With r²SCAN, we obtain for β′-AuZn a density of states within about 0.2 eV of the Fermi energy of 0.222 states/eV per atom, an average vF of 15.91 10⁵ m/s, a Drude ħω_p (rms average over x, y and z) of 9.729 eV and an orientation-averaged ρλ product of 8.199 10⁻¹⁶ Ω m². With GGA-PBEsol, we obtain for TiRu2Ga intermetallic [P4/mmm] a bulk elastic modulus of 234 GPa. Measurements on SiC (2H, P63mc) at ambient pressure find a band gap of 3.2 eV. Calculations on 2H-silicon carbide [P63mc] (at a pressure of 1.5 GPa) with HSE03 yield a theoretical bandgap of 3.0 eV. With revTPSS, we obtain for ordered Sc0.5In0.5N [P3m1] a mean atomic volume of 15 Å3/atom. With GGA-PBE, we obtain for ordered RuGe0.5Si0.5 [P4/mmm] a lowest q = 0 optical phonon frequency ν_opt (minus sign if imaginary) of 107.6 cm⁻¹. Calculations on In2AlNAs2 [I-4m2] with PET-MAD-S 1.6 (machine-learned potential) (remark: without LO-TO splitting) yield a maximum zone-center phonon frequency (no LO-TO splitting) of 439 cm⁻¹. Measurements on unstrained SnO2 (P42/mnm) find an electron mass of 0.3 m_e (density-of-states). Calculations on rutile SnO2 [P42/mnm] (-1.5% biaxial strain in the (001) plane, other dimensions held) with GGA-PBE yield an electron effective mass of 0.18 m0. With GGA-PBEsol, we obtain for Al3P2Sb [I-4m2] ((001) plane strained biaxially by +0.8%) a mean atomic volume of 23 Å3/atom. With PET-OMat-S (machine-learned potential), we obtain for KCaF3 [Pm-3m] a mean atomic volume of 18 Å3/atom. Experiment gives CaMg2Bi2 (P-3m1) at ambient pressure a hole mass of 0.46 m_e (single crystal, density-of-states mass from room-temperature Seebeck and Hall data). Calculations on CaMg2Bi2 intermetallic [P-3m1] (at a pressure of 1 GPa) with GLLB-SC yield a harmonic mean of the directional hole effective masses of 0.172 m0. Calculations on AlB2N2P [I-4m2] (ε_[100] = -3.6%, uniaxial) with GGA-PBEsol (remark: doubtful) yield a c-axis κ_lat at 300 K of 79.19 W/m·K. Calculations on the indium aluminum antimonide In2AlSb3 [I-4m2] with GGA-PBEsol yield a theoretical minimum direct band gap of 0.184 eV. In the lab, TaN (P-6m2) shows a volume of 10.78 Å³/atom (diffraction). Calculations on theta-tantalum nitride with r2SCAN+SOC yield a mean atomic volume of 11 Å3/atom. As measured, SrBr2 (P4/n) has a volume of 32.22 Å³/atom (diffraction). With r²SCAN, we obtain for fluorite-type strontium bromide a mean atomic volume of 34 Å3/atom. With GGA-PBEsol, we obtain for ordered Hf0.25Ti0.75C [Pm-3m] a mean atomic volume of 11 Å3/atom. With GGA-PBEsol, we obtain for Al3Cu intermetallic [Pm-3m] a vt (polycrystal) of 3.117 km s⁻¹ and an elastic Debye temperature θD of 423.9 K. With HSEsol, we obtain for the beryllium zinc sulfide BeZnS2 [P-4m2] a theoretical minimum direct band gap of 4.064 eV. Calculations on rutile iridium oxide with r²SCAN yield a density of states within about 0.2 eV of the Fermi energy of 0.473 states/eV per atom, a Drude ħω_p (rms average over x, y and z) of 3.921 eV, an ωp (basal plane) of 4.249 eV, a c-axis Drude plasma frequency of 3.164 eV, an orientation-averaged ρλ product of 11.96 10⁻¹⁶ Ω m² and an in-plane ρλ product of 10.60 10⁻¹⁶ Ω m². Calculations on cubic lithium sulfide with PET-OMAD-S (machine-learned potential) yield a mean κ_lat (T = 300 K) of 11.90 W/m·K and an isotopically pure lattice thermal conductivity κ_pure at 300 K, averaged over x, y and z of 12.36 W/m·K. Experimentally, LiGa (Fd-3m) has a volume of 14.67 Å³/atom (diffraction). Calculations on B32 LiGa with GGA-PBEsol (remark: doubtful) yield a mean atomic volume of 15 Å3/atom. Calculations on CaZnSbF [P4/nmm] with HSE06 yield a theoretical bandgap of 1.0 eV. In the lab, Mg0.75Cd0.25Te (alloy, F-43m) shows a band gap of 2.8 eV (film). Calculations on ordered Mg0.75Cd0.25Te [P-43m] with PBE+D3 yield a theoretical bandgap of 2.0 eV. Experimentally, unstrained GaP (F-43m) has a volume of 20.24 Å³/atom (diffraction). With GGA-PBEsol, we obtain for zinc-blende gallium phosphide [F-43m] ((001) plane strained biaxially by -1.6%) a mean atomic volume of 20 Å3/atom. In experiments on Ti0.5Si0.5O2 (alloy), the static permittivity is 23 (sol-gel film calcined at 600 C, 0.5 kHz to 13 MHz, approximate). With GGA-PBEsol, we obtain for titanium orthosilicate [F-43m] a static dielectric constant of 5.